We ran DFT (r2SCAN) on Rh3CdPb2 (P6/mmm, no. 191) and found that its atomic volume is 20.5 Å³ per atom. We ran r2SCAN+rVV10 on Rb2In3 (I4/mmm, no. 139) and found that its shear modulus G is 13 GPa and its Young's modulus E is 33 GPa. We ran PBEsol+DMFT at 600 K with a fixed double counting on Mn6PdAu2 (Immm, no. 71) (double counting: fixed, kelvin: 600) and found that its magnetic-ion PDOS normalized to the total DOS at the poorer DMFT gap edge (0 when the gap is absent or determined by a wide band) is 0.0 %. We ran r2SCAN+rVV10 on Na3AgCu2O6 (Pmmm, no. 47) and found that its atomic volume is 11.7 Å³ per atom. When BaAl2Si2 (P4/nmm, no. 129) is calculated with DFT (r2SCAN), the atomic volume is 22.0 Å³ per atom. In the lab, BaAl2Si2 (Pnma) shows a volume of 23.12 Å³/atom (10 K, diffraction). When Cs2HgSn (P-4m2, no. 115) is calculated with DFT (r2SCAN), the largest atomic magnetic moment is 0.02 μB, the saturation magnetisation μ_0M_s is 0.01 T and the magnitude of the spin polarisation of the Fermi-level density of states is 36 %. When CsHoTe2 (R-3m) is calculated with DFT (PBE) (remark: 4f moments left out), the net spin moment is 0.00 μB per atom. We ran r2SCAN+rVV10 on silicon diarsenide (SiAs2) (Cm, no. 8) and found that its net spin moment is 0.00 μB per atom. When sodium hydrogen sulfate (NaHSO4) (Cc, no. 9) is calculated with evGW0 from r2SCAN, the smallest direct gap from eigenvalue self-consistent GW0 is 10.40 eV. We ran DFT (r2SCAN) on Ca2Fe2IrO8 (C2, no. 5) and found that its atomic volume is 12.4 Å³ per atom. When HgC4F6 (P-1, no. 2) is calculated with r2SCAN+D4, the net spin moment is 0.00 μB per atom. When Cs4PbSn3 (Cc) is calculated with DFT (r2SCAN), the density is 4.56 g/cc and the cohesive energy Ec is 2.32 eV atom⁻¹. When CrB3P5 (P3m1, no. 156) is calculated with DFT (r2SCAN), the bulk elastic modulus is 162 GPa. We ran DFT (r2SCAN) on Ta3WC3 (R3m, no. 160) and found that its net spin moment is 0.00 μB per atom. When RbCo2F7 (P4/mbm, no. 127) is calculated with DFT (r2SCAN), the atomic volume is 14.3 Å³ per atom. We ran r2SCAN+U on Ac2CoAl2O7 (P-42_1m, no. 113) and found that its E_form is -3.22 eV atom⁻¹.